formula	symmetry	case	functional	remark	result	measured
Cs3NbO8	I-42m	-	PBE0@PBE	-	calculated minimum vertical band gap 6.080 eV	-
Cu2GePSb	P4mm	-	PET-MAD-S 1.6 (machine-learned potential)	-	frequency of the lowest Γ-point optical mode (negative values denote imaginary frequencies) 33.63 cm^-1	-
Hf2IrNi	P4/mmm	-	MACE-MPA-0 (machine-learned potential)	-	frequency of the lowest Γ-point optical mode (negative values denote imaginary frequencies) 46.12 cm^-1	-
tungsten mononitride	P6<sub>3</sub>mc	-	PET-OMat-S (machine-learned potential)	-	V/N 10.2 Å^3/atom	WN (P-6m2): volume = 10.23 Å³/atom (diffraction)
Sc<sub>2</sub>MoN<sub>2</sub>O<sub>2</sub>	P-6m2	in the unit cell of Y<sub>2</sub>MoN<sub>2</sub>O<sub>2</sub>	RPBE	doubtful	spin polarization near the Fermi level -40.72 %; largest local spin magnetic moment μ<sub>spin</sub> 0.455 μB	-
Li4NbCu3O8	C2/m	+4.5% biaxial strain in the (001) plane, other dimensions held	DFT (PBEsol)	doubtful	average DOS within approximately ±0.4 eV of the Fermi level 0.314 states/eV per atom; largest local spin magnetic moment μ<sub>spin</sub> 0.723 μB; E(ε) − E(0) 27.85 meV atom⁻¹	-
SrHfO3	Imma	+1% uniaxial strain along [100]	PET-MAD-S 1.6 (machine-learned potential)	-	V/N 13.7 Å^3/atom	-
ordered Mg<sub>0.25</sub>Cd<sub>0.5</sub>Zn<sub>0.25</sub>Te	Cm	+2% biaxial strain parallel to (001)	DFT (PBE)	-	maximum distance from Cd to its first-shell neighbors 2.890 Å; strain component in the direction normal to (001) -2.137 %	-
ordered PbHf<sub>0.5</sub>Ti<sub>0.5</sub>O<sub>3</sub>	P4/mmm	-	revPBE	doubtful: it includes the strain energy of another functional's geometry	enthalpy of formation -2.17 eV atom⁻¹	-
Ga<sub>4</sub>Al<sub>2</sub>P<sub>3</sub>As<sub>3</sub>	P3m1	-0.5% uniaxial strain parallel to [11-20]	DFT (PBEsol)	-	average electron effective mass 0.12 m₀	-
half-Heusler ScPdSb	F-43m	-	DFT (PBEsol)	-	K<sub>0</sub> 111 GPa	-
Co<sub>2</sub>Ni<sub>3</sub>Si<sub>10</sub>	I4/mmm	-	PW91	-	average DOS within approximately ±0.4 eV of the Fermi level 0.180 states/eV per atom	-
TaNbCN	P-6m2	+2% biaxial strain parallel to (0001)	PET-MAD-S 1.6 (machine-learned potential)	-	V/N 11.6 Å^3/atom	-
Ca<sub>3</sub>AsF<sub>3</sub>	Pm-3m	-	WC	-	calculated bandgap 2.26 eV	-
ordered Mg<sub>0.8</sub>Zn<sub>0.2</sub>O	I4/m	-	rigid-ion Morse (force field)	-	V/N 9.4 Å^3/atom	-
cubic perovskite lanthanum ferrite	-	at 6 GPa	hybrid DFT (HSE06)	doubtful	largest local spin magnetic moment μ<sub>spin</sub> 4.251 μB	LaFeO3 (orthorhombic perovskite, Pnma) at ambient pressure: ordered moment = 4.6 μB (for Fe)
titanium orthosilicate	C2/m	+3% strain along the [010] axis, no transverse cell relaxation	DFT (PBEsol)	-	average electron effective mass 1.26 m₀	-
ordered ZrSe<sub>0.5</sub>Te<sub>1.5</sub>	P3m1	-	PBE+D3(BJ)	-	volumetric mass density 6.341 g/cc; average nearest-neighbor distance 2.834 Å; lattice parameter a 3.813 Å; cell length c 13.40 Å; average Zr-site bond length (6 nearest neighbors) 2.854 Å	-
gold	-	-1.6% uniaxial strain parallel to [001]	DFT (PBE)	-	V/N 18.2 Å^3/atom	unstrained Au (Fm-3m): volume = 16.96 Å³/atom (diffraction)
YScAuGa	P-42m	-	DFT (PBEsol)	-	volumetric mass density 8.083 g/cc; average nearest-neighbor distance 2.972 Å; lattice parameter a 6.874 Å; cell length c 6.967 Å	-
In5P3As2	R3m	-	DFT (PBE)	-	V/N 27.7 Å^3/atom	-
MoC	F-43m	-	DFT (PBE)	without LO-TO splitting	highest phonon wavenumber at q = 0 (without LO–TO splitting) 555 cm^-1	-
lithium manganese phosphate	Pnma	+3% uniaxial strain parallel to [001]	DFT (r2SCAN)	not the ground state	largest local spin magnetic moment μ<sub>spin</sub> 4.577 μB	unstrained LiMnPO4 (olivine, Pnma): ordered moment = 5.2 μB (for Mn, neutron diffraction)
low cristobalite (silica)	-	+1.2% uniaxial strain parallel to [100]	DFT (PBE)	-	calculated minimum vertical band gap 6.029 eV	unstrained SiO2 (P42/mnm): optical gap = 8.75 eV (single crystal, 290 K, optical absorption threshold)
TiSn<sub>2</sub>S<sub>3</sub>Se<sub>3</sub>	-	2D form, uniaxially strained by -0.5% along a shortest lattice vector	DFT (r2SCAN)	doubtful	conduction band minimum below the vacuum level 6.01 eV	-
SnSi3O8	Immm	+3% biaxial strain in the (010) plane	PBE+D3	-	calculated bandgap 2.72 eV	-
M'-YTaO4	P2/c	-	DFT (LDA)	doubtful: it includes the strain energy of another functional's geometry	ΔE relative to P-4m2 -181.1 meV atom⁻¹	-
ferroelectric orthorhombic hafnium oxide	-	+2% biaxial strain parallel to (001)	DFT (PBE)	-	directional harmonic mean hole mass ⟨1/m<sub>h</sub>*⟩⁻¹ 1.984 m₀; ⟨σ<sub>∥</sub>⟩ (tension positive) 7.349 GPa	-
zinc-blende ZnS	F-43m	+2% biaxial strain in the (111) plane	DFT (PBE)	-	E(ε) − E(0) 6.630 meV atom⁻¹; ⟨σ<sub>∥</sub>⟩ (tension positive) 2.721 GPa	-
PbAl<sub>4</sub>	R-3m	-	LDA (VWN)	-	average DOS within approximately ±0.2 eV of the Fermi level 0.438 states/eV per atom	-
Al<sub>2</sub>MnNi	P4/mmm	-4.5% biaxial strain parallel to (100)	DFT (PBE)	-	cell length c 6.130 Å; volumetric mass density 5.759 g/cc; average nearest-neighbor distance 2.491 Å; shortest Mn–neighbor distance in the first coordination shell 2.555 Å; maximum distance from Mn to its first-shell neighbors 2.947 Å; strain component in the direction normal to (100) 5.191 %	-
Pb2Ge5Si5	P3m1	-1.6% biaxial strain in the (0001) plane	DFT (PBEsol)	-	average DOS within approximately ±0.4 eV of the Fermi level 0.153 states/eV per atom; E(ε) − E(0) 4.849 meV atom⁻¹; ⟨σ<sub>∥</sub>⟩ (tension positive) -2.074 GPa	-